Computed values

Calculations on La2GaN3 (C2/c, no. 15) with r²SCAN yield an average volume per atom of 15.6 Å^3/atom. Calculations on Zr2Zn3Al3 (Pmmm, no. 47) with SevenNet-l3i5 (machine-learned potential) yield an average volume per atom of 16.9 Å^3/atom. Calculations on TaNb2Ag6 (R-3m, no. 166) with r²SCAN yield an average volume per atom of 17.1 Å^3/atom. Calculations on AgZnGaTe3 (Cm, no. 8) with PBEsol yield an average volume per atom of 29.2 Å^3/atom. With PET-OMAD-S (machine-learned potential), we obtain for Lu6Al2N (Fm-3m, no. 225) an average volume per atom of 21.7 Å^3/atom. With r²SCAN, we obtain for V6CrRu5 (Immm, no. 71) an average volume per atom of 13.1 Å^3/atom. Calculations on Ti5AlSb2 (I4/mcm, no. 140) with PET-OMAD-S (machine-learned potential) yield an average volume per atom of 17.3 Å^3/atom. Calculations on SrTe (P63/mmc) with HSE06 yield an average volume per atom of 38.0 Å^3/atom. Calculations on Nb3Cu2Al4 (C2/m, no. 12) with r²SCAN yield an average volume per atom of 15.3 Å^3/atom. Calculations on ScInTiZnN (Pmmm, no. 47) with r²SCAN yield an average volume per atom of 16.5 Å^3/atom. With PET-OMat-S (machine-learned potential), we obtain for Fe4Co8Si3Ge (Pm-3m) an average volume per atom of 11.3 Å^3/atom. With PBEsol, we obtain for HfTaSi (Ima2, no. 46) an average volume per atom of 16.9 Å^3/atom. With r²SCAN, we obtain for La5PtZn4 (P4/mmm, no. 123) an average volume per atom of 26.1 Å^3/atom. With SevenNet-0 (machine-learned potential), we obtain for CrIr8 (I4/mmm, no. 139) an average volume per atom of 14.3 Å^3/atom. Calculations on LiCd2GaS4 (I-42m, no. 121) with PBEsol yield an average volume per atom of 22.4 Å^3/atom. With PBEsol, we obtain for BaSr4Ca (Amm2, no. 38) an average volume per atom of 51.1 Å^3/atom. Calculations on YAgS2 (P2/m, no. 10) with r²SCAN yield an average volume per atom of 23.4 Å^3/atom. Calculations on BaSr4La (Amm2, no. 38) with PBEsol yield an average volume per atom of 48.5 Å^3/atom. Calculations on In2O3 (P63/mmc, no. 194) with r²SCAN yield an average volume per atom of 13.4 Å^3/atom. Experiment gives In2O3 (R-3c) a volume of 12.61 Å³/atom (diffraction). With PBEsol, we obtain for Pt2BiSbSe2 (Pm, no. 6) an average volume per atom of 22.7 Å^3/atom. Calculations on Pt3Ge (I4/mcm, no. 140) with HSE12s yield an average volume per atom of 15.0 Å^3/atom. Calculations on HfTaSi2C4 (P3m1, no. 156) with PBEsol yield an average volume per atom of 12.5 Å^3/atom. With HSE06, we obtain for KMnSbI6 (P312, no. 149) an average volume per atom of 44.4 Å^3/atom. With rev-vdW-DF2, we obtain for Ti2SnS2SeTe3 (P1, no. 1) an average volume per atom of 26.1 Å^3/atom.